formula & space group & functional & energy of formation [eV/atom] & expt. \\
\hline
scheelite SrWO4 & No. 88 & r2SCAN, corrected for spin-orbit coupling & -2.88 & formation enthalpy -2.832 eV/atom (298 K, Barin's thermochemical tables) \\
Zn3As2 & P42/nmc & HSE06+D3 & -0.17 & formation enthalpy -136 kJ/mol \\
gamma-Si3N4 & No. 227 & r2SCAN+D3 & -1.21 & formation enthalpy -776 kJ/mol (powder, oxide melt drop solution calorimetry) \\
Hf2InC MAX phase & No. 194 & B3LYP & -0.74 & - \\
Ba6SbB3S12 & No. 14 & SCAN & -1.65 & - \\
C40 TaSi2 & No. 181 & rev-vdW-DF2 & -0.46 & formation enthalpy -27.9 kcal/mol, or -0.403 eV/atom (298 K) \\
chalcopyrite LiInTe2 & I-42d & LAK & -0.79 & - \\
Cs3Cu2I5 & No. 62 & r2SCANh & -1.23 & - \\
Ba3Cr2O8 & No. 166 & HSE06 hybrid DFT & -2.46 & - \\
ZnSeO3 & No. 61 & HSEsol & -1.18 & ZnSeO3 (β): formation enthalpy -652.7 kJ/mol (298 K, approximate, derived from dissolution enthalpy, acid solution calorimetry) \\
PrAlO3 & No. 167 & r2SCAN meta-GGA & -3.56 & - \\
CaTa2O6 & Pnma & DFT (PBEsol) & -3.08 & - \\